Calculated properties

PBEsol+U predicts that ZnCdMg2S4 (space group P-42m, No. 111) has a min. optical phonon freq. at Γ (imag. as negative) of 67.44 cm⁻¹, a direction-averaged optical dielectric constant of 5.034, a static refractive index n(0) averaged over directions of 2.244 and a linear birefringence (e-ray index minus o-ray index) of -0.031.

RPA@r²SCAN predicts that V2WMo (space group Fm-3m) has a formation energy per atom of -0.06 eV per atom.

rev-vdW-DF2 predicts that hexagonal boron nitride (+4.5% shear strain between [1-100] and [0001]) has a strain energy E_s of 0.316 meV per atom and a shear stress of 0.259 GPa.

rVV10 predicts that W3S5Se (space group P3m1) has a B_0 of 59 GPa.

Experiment gives PbSbO2I (alloy, I4/mmm) a band gap of 2.48 eV (UV/Vis diffuse reflectance). B3PW91 gives PbSbO2I (space group I4mm) a calculated energy gap of 2.52 eV.

PET-OMAD-S (machine-learned potential) gives PtCu2Ag (space group P-6m2, No. 187) a volume of 13.8 Å^3/atom.

DFT (PBEsol) gives RhNb (space group P2/m, No. 10) (at 9 GPa) a min. optical phonon freq. at Γ (imag. as negative) of 90.15 cm⁻¹.

HSEsol predicts that CuV3 (space group Cmmm, No. 65) (at 20 GPa) has a calculated energy gap of 0.00 eV.